First-principles data

BaCaNi2Si2 in P4mm; BLYP; calculated band gap 0.00 eV
Zn3N2 in P-3m1; EV93; calculated band gap 0.00 eV [measured: Zn3N2 (Ia-3): optical gap = 1.25 eV (film, optical transmission)]
orthorhombic TaWMo$_4$ in Cmmm, ε$_{biax}$ = -1% in the (010) plane; GGA-PBEsol; calculated band gap 0.00 eV
trigonal Hf$_3$PtS$_3$Se$_5$ in P3m1, ε$_{biax}$ = +2% in the (0001) plane; r2SCAN meta-GGA; calculated band gap 0.57 eV
Mg4HgZnTe6 in P3m1; GGA-PBEsol; calculated band gap 0.69 eV
Ba3SrTaNbO9 in P3m1; HSE06 hybrid DFT; calculated band gap 4.65 eV
monoclinic YAuS$_2$ in C2/m, in the unit cell of YAuSe$_2$; GGA-PBEsol; calculated band gap 1.59 eV
tetragonal Na$_2$CdTiO$_4$ in I$\bar{4}$; DD-r2SCANH; calculated band gap 5.92 eV
ε-tantalum nitride in P$\bar{6}$2m, at p = 8 GPa; WC; calculated band gap 0.00 eV [measured: TaN (ε, hexagonal, P-62m) at ambient pressure: band gap = 0 eV (a metal, no gap)]
orthorhombic In$_5$NP$_3$As in Imm2, ε_[100] = -3%, uniaxial; r2SCAN meta-GGA; calculated band gap 0.00 eV
anti-K2NiF4-type Ca$_4$Bi$_2$O, under +3% shear between [100] and [001]; r2SCAN+D3(BJ)-ATM; calculated band gap 1.10 eV
monoclinic Cs$_2$BrClF$_4$ in P2/m; mTASK; calculated band gap 5.17 eV